Calculated properties

Within DFT (PBEsol), Ga (space group R-3m) (-0.75% biaxial strain in the (0001) plane) is found to have a DOS near E_F (about ±0.4 eV) of 0.270 states/eV per atom and an average in-plane normal stress (+ tensile, − compressive) of -0.896 GPa.
tetragonal CaO₃Ti (+1.6% uniaxial strain along [100]) was studied in GW (G₀W₀@r2SCAN), where its calculated minimum direct energy gap equals 3.934 eV. Experiment gives unstrained CaO3Ti (orthorhombic perovskite, Pnma) a smallest direct gap of 3.5 eV (Gamma-Gamma, approximate).
Within DFT (r2SCAN), La₅RuSe₄ (space group #87) is found to have a lattice parameter along the a axis of 9.600 Å, a c lattice constant of 6.252 Å, a density ρ of 6.407 g/cm3 and a nearest-neighbor distance averaged over all atoms of 2.907 Å.
Within MACE-MPA-0 (machine-learned potential), Ga₃Ge₂ (space group #166) (remark: doubtful: it relaxed to a cell whose proportions differ from the given one's by over 8%) is found to have a VRH shear modulus G of 11.14 GPa, an E_VRH of 30.64 GPa, a stiffness matrix element C11 of 65.85 GPa, a stiffness matrix element C12 of 31.31 GPa, a stiffness matrix element C13 of 38.05 GPa and a stiffness matrix element C33 of 38.84 GPa.
Within DD-r2SCANH, OSr (space group #194) (-1% biaxial strain in the (11-20) plane) is found to have a calculated minimum direct energy gap of 5.642 eV and a median optical excitation energy of 11.39 eV. Measurements on unstrained OSr (NaCl type, Fm-3m) find a smallest direct gap of 5.79 eV (single crystal, 2 K, direct gap at X point).
Within hybrid DFT (HSE06), Li₁₀O₉Zn₄ (space group #137) (+1.5% biaxial strain in the (001) plane) is found to have a calculated minimum direct energy gap of 4.057 eV, a reciprocal of the direction-averaged inverse hole effective mass of 1.797 m₀, an E_strain of 2.577 meV/atom and an average in-plane normal stress (+ tensile, − compressive) of 2.877 GPa.
Within HSE06+D3, C₂H₇N₃O₂ (space group #2) is found to have a lattice parameter along the a axis of 4.264 Å, a cell parameter along the b axis of 6.257 Å, a c lattice constant of 8.488 Å, a density ρ of 1.607 g/cm3 and a nearest-neighbor distance averaged over all atoms of 1.125 Å. Experiment gives it a = 4.345, b = 6.295, c = 8.543 Å (single crystal, 293 K, single-crystal X-ray diffraction, on the paper's own axes).
BaCu2O4 (space group I41/a) was studied in HSE12s, where its calculated minimum direct energy gap equals 2.403 eV.
Within MS-PBEl, C₃Si₂ (space group #74) (on the lattice of Ge2C3) is found to have a DOS near E_F (about ±0.2 eV) of 0.273 states/eV per atom.
Within MS-B86bl, Ge₂Mg₂SeTe₃ (space group #156) (remark: doubtful: it includes the strain energy of another functional's geometry) is found to have a formation energy from the elements of -0.3 eV atom⁻¹.
Ti₅Zn₃ (space group #65) was studied in PET-OMAD-S (machine-learned potential), where its bulk modulus K equals 115 GPa.
Within DFT (PBEsol), Nb6CoPt (space group Pm-3) is found to have a DOS near E_F (about ±0.2 eV) of 1.017 states/eV per atom, a spin polarization near E_F of 10.33 % and a maximum spin magnetic moment on a single atom of 0.546 μB.
V2W2S7Te (space group P3m1) (on the lattice of Nb2W2S7Te) was studied in rev-vdW-DF2, where its magnetic moment equals 0.1 μB/atom.
Within PET-OMat-S (machine-learned potential), Mn₄Si₃SnSr₂ (space group #38) is found to have a formation energy from the elements of -0.3 eV atom⁻¹.
Mg2YAsO6 (space group R3) (R3 order with 54% unlike pairs) was studied in AM05, where its calculated bandgap equals 3.7 eV.
ScHfIrCo (space group F-43m) (+2% biaxial strain in the (110) plane) was studied in DFT (PBEsol), where its orbital moment of the most magnetic element equals 0.047 μB, its E_strain equals 9.485 meV/atom and its average in-plane normal stress (+ tensile, − compressive) equals 4.806 GPa.
BaGa₂Se₂Te₂ (space group #66) was studied in PET-OMAD-S (machine-learned potential), where its VRH shear modulus G equals 14.90 GPa, its E_VRH equals 37.34 GPa, its ν_H equals 0.254, its polycrystalline longitudinal sound velocity equals 2.945 km s⁻¹, its shear sound speed (polycrystalline) equals 1.692 km s⁻¹ and its Debye temperature from elastic wave velocities equals 177.2 K.
cubic BaTiO3 (space group Pm-3m) was studied in hybrid DFT (HSE06), where its calculated bandgap equals 3.2 eV. When it is measured, the band gap is 3.41 eV (thermal gap from high-temperature equilibrium conductivity (above 600 C), conductivity minimum vs PO2).
Within DFT (LDA), Ca₃MgO₁₂ (space group #5) (remark: doubtful: it includes the strain energy of another functional's geometry) is found to have a formation energy from the elements of -1.7 eV atom⁻¹.
Within BEEF-vdW, BiPtTb (space group #216) is found to have a DOS near E_F (about ±0.2 eV) of 2.176 states/eV per atom, a ⟨v_F⟩ of 0.476 10⁵ m/s, a spin polarization near E_F of -93.25 % and a maximum spin magnetic moment on a single atom of 5.679 μB.
MnTe₄TiV (space group #8) was studied in DFT (r2SCAN) (remark: not the ground state), where its magnetic moment equals 0.8 μB/atom.
Within HISS, Al₄Co₃Pt (space group #229) (remark: doubtful) is found to have a bulk modulus K of 161 GPa.
A15 IrTi₃ (space group #223) was studied in hybrid DFT (HSE06), where its mean atomic volume equals 15 Å3/atom. In experiments on it, the volume is 15.64 Å³/atom (diffraction).
NiTiO3 (space group R32) (R32 order with 88% unlike pairs) was studied in PBEsol+U (remark: not the ground state; doubtful: it includes the strain energy of another functional's geometry), where its energy relative to the R-3 ordering with 25% unlike pairs equals 31.56 meV/atom.